DFT results

Q: What does PET-MAD-S 1.6 (machine-learned potential) give for InB2Sb3 [No. 44]?
A: The volume is 22.5 Å³/atom.

Task: estimate the PBEsol result for ScMg2TaS6 [No. 225].
Answer: volume 22.2 Å³/atom

Q: What does r²SCAN+rVV10 give for In3Ga3WO12 [No. 146]?
A: The volume is 11.2 Å³/atom.

Task: estimate the PET-OMAD-S (machine-learned potential) result for Zn3As2 [No. 224].
Answer: volume 20.0 Å³/atom
When it is measured, the volume is 19.61 Å³/atom (diffraction).

Q: What does PBE give for SiSn [Pm-3m]?
A: The volume is 21.5 Å³/atom.

Q: What does r²SCAN+D3(BJ) give for TaW3S8 [No. 25]?
A: The volume is 18.3 Å³/atom.

Q: What does PW91 give for γ-TiH [No. 131] (+1.5% biaxial strain in the (001) plane)?
A: The volume is 10.2 Å³/atom.

Q: What does LDA give for In2Al2N3P [Pmm2] (+1.5% uniaxial strain along [100])?
A: The volume is 14.6 Å³/atom.

Q: What does PBEsol give for ScPb2BiO6 [P4/mmm]?
A: The volume is 14.1 Å³/atom.

Task: estimate the PET-OMat-S (machine-learned potential) result for AgS [No. 216].
Answer: volume 23.1 Å³/atom

Q: What does rSCAN give for PtAuNi2Si2 [P3m1]?
A: The volume is 14.0 Å³/atom.

Q: What does PBEsol give for InGa3Al2N6 [P3m1]?
A: The volume is 11.7 Å³/atom.

Task: estimate the PBEsol result for TaVSe5 [No. 107].
Answer: volume 36.1 Å³/atom

Task: estimate the PBEsol result for ScAlN2 [C2/m] (+3% biaxial strain in the (001) plane).
Answer: volume 10.3 Å³/atom

Q: What does PET-OMAD-S (machine-learned potential) give for rock-salt PbSe?
A: The volume is 28.4 Å³/atom.
When PbSe (Fm-3m) is measured, the volume is 28.67 Å³/atom (298 K, diffraction).

Task: estimate the PBE result for Pd2In3 [No. 164].
Answer: volume 21.1 Å³/atom

Task: estimate the SevenNet-0 (machine-learned potential) result for Sr2BiTaO6 [Amm2] (+1% biaxial strain in the (010) plane).
Answer: volume 17.7 Å³/atom

Q: What does PBE give for TiTaC2 [No. 160]?
A: The volume is 13.7 Å³/atom.

Task: estimate the MACE-MPA-0 (machine-learned potential) result for SnC [No. 186].
Answer: volume 16.2 Å³/atom

Q: What does PBEsol give for ZnSc2O4 [No. 227] (+2% biaxial strain in the (001) plane)?
A: The volume is 12.0 Å³/atom.

Task: estimate the r²SCAN+D4 result for InBi [No. 129] (remark: doubtful: it relaxed to a cell whose proportions differ from the given one's by over 8%).
Answer: volume 30.9 Å³/atom
In experiments on it, the volume is 29.88 Å³/atom (diffraction).

Q: What does LDA give for SnCdO2 [P4mm] (at 3 GPa)?
A: The volume is 15.1 Å³/atom.

Task: estimate the MACE-MPA-0 (machine-learned potential) result for CdHgSe2 [No. 115].
Answer: volume 30.7 Å³/atom

Q: What does LDA give for BaO [P63/mmc]?
A: The volume is 23.8 Å³/atom.